Calculated properties

Within GLLB-SC, a nanosheet of PtZrSSe3 (under an in-plane biaxial strain of -0.75%) is found to have a calculated minimum direct band gap of 1.483 eV.
Within DFT-r2SCAN, tetragonal Pb2AlTaO6 (P4/mmm) is found to have a harmonic mean of the directional hole effective masses of 0.505 m_0.
SnSi3C4 (Amm2) was studied in GFN1-xTB (tight binding), where its harmonic mean of the directional hole effective masses equals 0.858 m_0, its VRH shear modulus G equals 118.5 GPa and its E_Hill equals 295.3 GPa.
orthorhombic MnSeO4 (manganese selenate) (Ama2) was studied in r²SCAN+rVV10, where its maximum spin magnetic moment on a single atom equals 2.556 Bohr magnetons. Measurements on MnSeO4 (CuSO4 type, Pnma) find an ordered moment of 5 μB (for Mn, neutron diffraction).
orthorhombic Na2Mn2F7 (Imm2) was studied in PBE+U, where its average volume per atom equals 13.9 A^3/atom.
Within DFT-PBE, a sheet of HfZrS4 is found to have a calculated band-gap energy of 0.99 eV.
Within DFT-PBE, rhombohedral Hf2CSi (R-3m) is found to have a lattice constant a of 3.296 Å, a unit-cell parameter c of 19.93 Å, a volumetric mass density of 10.55 g/cm^3, an average nearest-neighbour interatomic distance of 2.414 Å, a shortest center-to-vertex distance in the Si coordination polyhedron of 2.802 Å and a maximum distance from Si to its first-shell neighbors of 2.802 Å.
tetragonal ZrTiO4 (zirconium titanate) (P-4m2) (under an applied pressure of 12 GPa) was studied in GW (G0W0 from PBE), where its calculated band-gap energy equals 3.92 eV. Measurements on ZrTiO4 (alloy, Pbcn) at ambient pressure find a band gap of 3.65 eV (diffuse reflectance at room temperature).
orthorhombic SnSiGe2 (Pmm2) was studied in PET-OMAD-S (machine-learned potential), where its average volume per atom equals 24.8 A^3/atom.
Within DFT (LDA), rutile germanium dioxide (+2% uniaxial deformation along [001], cell otherwise fixed) (remark: without LO-TO splitting) is found to have a highest-frequency Γ mode without LO–TO splitting of 827 cm^-1. In the lab, unstrained GeO2 (rutile-type, P42/mnm) shows a highest zone-centre phonon of 873 cm⁻¹ (300 K, micro-Raman spectroscopy).
orthorhombic VSe (vanadium monoselenide) (Cmcm) (+2.25% [010]/[001] shear strain) was studied in DFT-PBEsol, where its net magnetization equals 0.00 μB per atom.
Within HSE06@PBE, orthorhombic RbPbI2Br (Pmmm) (under a pressure of 1.5 GPa, starting symmetry P21/m) is found to have a calculated band-gap energy of 2.47 eV.